crystal	space group	system	functional	atomic volume [Å³/atom]	experimental value
LaYAl2O6	R32	-1.6% biaxial strain in the (0001) plane	DFT (PBE)	11	-
plumbous oxide	Fm-3m	-	optB88-vdW	18	PbO (P4/nmm): volume 19.88 Å³/atom (300 K, diffraction)
AgAl5S8	F-43m	at 12 GPa	PBE+D3(BJ)	16	-
SrVBi2	I4/mmm	-	SevenNet-0 (machine-learned potential)	30	-